Calculated properties

DFT (r2SCAN) run on NiCoAs2 (Pnnm), non-spin-polarized finished: E_form = -0.2 eV/atom
DFT (PBEsol) run on AlCuMg (F-43m) finished: E_form = 0.0 eV/atom
PBEsol, Reuss's bound at 300 K run on ErPO4 (Cmcm) finished: Reuss lower bound on the bulk modulus at T = 300 K from GGA-PBEsol = 121 GPa [experiment: ErPO4 (I41/amd): bulk modulus = 168 GPa]
hybrid DFT (HSE06) run on Al2Rb2Sb2O7 (P-3m1) finished: calculated electronic band gap = 4.6 eV